Computed values

PBEsol run on TaV3Ge8 (Immm) finished: average volume per atom = 14.8 Å³/atom
PBEsol run on IrAuS₄ (P2/m) finished: average volume per atom = 18.2 Å³/atom
GFN1-xTB (tight binding) run on ZrSeS (P4̄m2), uniaxial strain ε = +1% along [100] finished: average volume per atom = 25.5 Å³/atom
HSE06+D3 run on GaSCl (P2₁/m) finished: average volume per atom = 25.7 Å³/atom
PBEsol run on HgF₂ (Pnma) finished: average volume per atom = 13.0 Å³/atom; vs measured: HgF2 (Fm-3m): volume 14.17 Å³/atom (diffraction)
LDA run on Fe₇Co (I4/mmm) finished: average volume per atom = 10.5 Å³/atom
PET-OMat-S (machine-learned potential) run on Ni₂Ge₃ (C2/c) finished: average volume per atom = 15.8 Å³/atom
PET-OMat-S (machine-learned potential) run on CrP₂ (P6₃/mmc) finished: average volume per atom = 14.5 Å³/atom
PBEsol run on NbRu₂ (P6₃/mmc) finished: average volume per atom = 15.1 Å³/atom
r2SCAN+D3(BJ) run on GaAs₅Se₆Te₃ (P3m1) finished: average volume per atom = 24.3 Å³/atom
PET-OMAD-S (machine-learned potential) run on MnP-type PdGe (Pnma) finished: average volume per atom = 15.8 Å³/atom; vs measured: volume 15.75 Å³/atom (diffraction)
PET-OMat-S (machine-learned potential) run on B11 TiAu (P4/nmm), +2% biaxial strain in the (001) plane finished: average volume per atom = 17.5 Å³/atom; vs measured: unstrained TiAu (Pm-3m): volume 17.23 Å³/atom (diffraction)
SCAN+rVV10 run on Mn₂P (I4/mcm) finished: average volume per atom = 10.5 Å³/atom; vs measured: Mn2P (P-62m): volume 12.26 Å³/atom (diffraction)
MACE-MPA-0 (machine-learned potential) run on AgCu₂GaTe₄ (I4̄2m), (001) biaxial strain, ε = +2% finished: average volume per atom = 29.0 Å³/atom
r2SCAN run on In₂Si₂O₇ (P2₁/m) finished: average volume per atom = 11.8 Å³/atom; vs measured: In2Si2O7 (C2/m): volume 11.89 Å³/atom (300 K, diffraction)
PBEsol run on Rh₂NiCuAl₄ (Amm2) finished: average volume per atom = 12.8 Å³/atom